Crystal, Space group, System, experiment, Functional, Remark, Result
CaHfNi2, P4/mmm, -, -, WC, -, ΔEf -0.31 eV atom⁻¹
Hf3S3SeTe2, P31m, -, -, rVV10, -, lowest zone-center optical phonon frequency (negative if imaginary) 57.22 cm⁻¹
ordered Cd0.75Zn0.25S0.75Te0.25, P3m1, +3% biaxial strain in the (0001) plane, -, PET-OMat-S (machine-learned potential), -, lowest zone-center optical phonon frequency (negative if imaginary) 28.26 cm⁻¹
Cd3Hg3Se5Te, P3m1, -, -, SG4, without LO-TO splitting, highest-frequency Γ mode without LO–TO splitting 188 cm⁻¹
hexagonal-diamond Ge, P63/mmc, +1.6% biaxial strain in the (0001) plane, -, PET-OMat-S (machine-learned potential), -, energy relative to the unstrained structure 5.073 meV per atom; mean in-plane stress σ∥ (positive = tensile) 2.095 GPa
Pt2IrZn, Cmmm, -, -, LDA, -, volume per atom 14.1 Å³/atom
HfO2, C2/m, -, HfO2 (P21/c): volume 11.53 Å³/atom (diffraction), vdW-DF-cx, -, volume per atom 14.3 Å³/atom
LuScCu2O2Te2, P4mm, -, -, r2SCAN, doubtful, lowest zone-center optical phonon frequency (negative if imaginary) 44.00 cm⁻¹